Simulation summary

CoCs₂O₆Se₂ [C2/m] by PBE+U -> a-axis lattice constant 9.913 Å, cell length b 5.671 Å, c-axis length 7.904 Å, conventional-cell β 114.4 °
titanium orthosilicate (TiSiO₄) [F222] by SevenNet-0+D3(BJ) (machine-learned potential) -> lowest optical phonon frequency at Γ (imaginary shown as negative) 15.94 cm-1
Ti2GeSi3 [C2], -4.5% biaxial strain in the (001) plane by vdW-DF-cx -> N(E) within ~0.2 eV of E_F 0.372 states/eV per atom
Ag₃Mn₂Pd₃ [I4mm], under uniaxial strain of +1.5% in the [001] direction, other dimensions fixed by PBE -> theoretical energy band gap 0.00 eV
BaOSSr [P4/mmm] by LDA (remark: doubtful) -> electron effective mass 0.40 mₑ
Co₂IrNi [P3m1] by PBE (remark: doubtful: it includes the strain energy of another functional's geometry) -> formation energy from the elements 0.07 eV atom⁻¹
Cd₂PbTe₃ [P3m1] by PET-OMat-S (machine-learned potential) -> formation energy from the elements -0.37 eV atom⁻¹
InGa3AlSbAs4 [Cm] by r2SCAN -> electron effective mass 0.05 mₑ
B2 potassium iodide by PBE -> static dielectric constant ε_0 11.1; vs lab value: KI (Fm-3m): static permittivity 5.09 (290 K)
O₆PbSr₂Zr [Fm3̄m] by PBEsol -> formation energy from the elements -2.51 eV atom⁻¹
AlMoPt2 [Pmm2] by MACE-MPA-0 (machine-learned potential) -> K_0 246 GPa
NiAs-type aluminum arsenide by LDA -> V/N 17.7 Å3/atom; vs lab value: AlAs (F-43m): volume 22.67 Å³/atom (diffraction)
TaOTe [Pmn21], at 5 GPa by PBEsol -> V/N 17.0 Å3/atom
rutile MnF2 [P42/mnm], +3.6% biaxial strain in the (001) plane, other dimensions held by PW91 (remark: not the ground state) -> net magnetic moment μ 1.67 μB per atom
zinc-blende mercury telluride by LDA -> G_H 14.99 GPa, Hill-averaged Young's modulus 40.72 GPa, elastic modulus C11 58.79 GPa, elastic modulus C12 42.17 GPa, elastic modulus C44 22.25 GPa, VRH Poisson's ratio 0.358; vs lab value: shear modulus 14.7 GPa, Young's modulus 39.4 GPa (290 K, Hill average from single-crystal stiffnesses), C11 54.8 GPa (zincblende, 290 K), C12 38.1 GPa (zincblende, 290 K), C44 20.4 GPa (single crystal, 290 K), Poisson's ratio 0.344 (isotropic average of measured elastic constants)
potarite (HgPd) [P4/mmm] by revPBE -> N(E) within ~0.2 eV of E_F 0.256 states/eV per atom, average Fermi velocity 9.948 10⁵ m/s
yttrium tantalate (YTaO₄) [P4̄m2] by GW (G0W0@PBE) -> theoretical direct gap E_g,dir 4.088 eV; vs lab value: YTaO4 (C2/c): optical gap 5.0 eV (single crystal, absorption edge from Tauc plots of polarized transmittance)
AlGa₂InSb₄ [Cm] by PET-OMat-S (machine-learned potential) -> Debye temperature Θ_D from the average sound velocity 229.1 K
hafnium silicate (HfSiO₄) [Cmmm] by WC -> theoretical energy band gap 1.86 eV; vs lab value: HfSiO4 (amorphous): band gap 6.0 eV
CPbSiTe [R3m] by MS2 -> theoretical energy band gap 0.31 eV
GeMg₂O₆Si [Cc] by r2SCAN -> formation energy from the elements -2.73 eV atom⁻¹
Bi4AsTe4Cl [C2/m], -3% biaxial strain in the (100) plane by PET-MAD-S 1.6+D3(BJ) (machine-learned potential) -> E(ε) − E(0) 11.41 meV atom⁻¹, mean in-plane stress σ_∥ (positive = tensile) -1.896 GPa
Zr3TiPt4Si4 [Pm], +2% biaxial strain in the (001) plane by PBEsol -> V/N 16.1 Å3/atom
Au₅Cu₃Sn₈ [P2/m] by PBEsol -> a-axis lattice constant 7.460 Å, cell length b 4.214 Å, c-axis length 10.63 Å, density 10.56 g/cm^3, mean NN distance 2.684 Å, conventional-cell β 90.25 °